compound & space group & system & functional & remark & result & measured \\
\hline
orthorhombic lanthanum dititanate & Cmc2$_1$ & - & PBE0 & - & computed widest gap in the density of states around E$_F$ 5.370 eV; computed ε(lowest unoccupied) − ε(highest occupied) 5.370 eV & La2Ti2O7 (monoclinic perovskite, P21): band gap 3.8 eV \\
HInO2 & Pmn21 & - & PBE & - & computed E$_{gap}$ 1.75 eV & optical gap 3.7 eV (at an unstated temperature, by diffuse reflectance, on a powder) \\
alpha-quartz silica(0001) surface & - & 9.1 Å film & LDA & - & ionization energy 8.66 eV & SiO2 (amorphous): ionisation energy 9.4 eV \\
SnHfSe$_4$ & P$\bar{3}$m1 & point defect Te$_{Se}$ (next to 3 Hf), 1 in 16 & PBE+D3(BJ) & - & substitution energy 0.80 eV & - \\
GaAl6As7 & Cm & Pb substituting for Al (site 5 of 6), 1 in 18 & HSE06 & doubtful & net μ$_{spin}$ per cell 0.994 μB & - \\
Ti$_3$HfO$_8$ & Immm & point defect Bi$_{Ti}$ (site 2 of 2), 1 in 9 & PET-OMat-S (machine-learned potential) & - & substitution energy 6.87 eV & - \\
titanium dioxide-B(1 0 0) surface & - & 5.9 Å film & HSE06 & - & ionization energy 8.93 eV & TiO2 (phase not stated): ionisation energy 7.3 eV \\
Nb2WCN2 & Amm2 & (010) surface, 4.4 Å film & PBE & - & electronic density of states near the Fermi level (within about 0.2 eV) 0.875 states/eV per atom & - \\
rhombohedral molybdenum disulfide & - & free-standing 2D crystal, 1 layer & r2SCAN+rVV10 & - & ionization energy 6.13 eV & MoS2 (2H monolayer, P63/mmc): ionisation energy 6.02 eV (monolayer, UPS) \\
cubic aluminum nitride & F$\bar{4}$3m & - & PBEsol & - & computed widest gap in the density of states around E$_F$ 3.175 eV; computed ε(lowest unoccupied) − ε(highest occupied) 3.175 eV & band gap 5.34 eV (zincblende) \\
HfZrSe4 & P-3m1 & neutral Se vacancy (site 1 of 4), 36-atom cell & PBE+D3(BJ) & - & average outward breathing displacement of the defect's nearest neighbours 0.304 Å; greatest distance moved by any host atom 0.328 Å & - \\
Al$_2$NP(11$\bar{2}$0) surface & R3m & 5.2 Å film & HSE06 & - & computed E$_{gap}$ 1.69 eV & - \\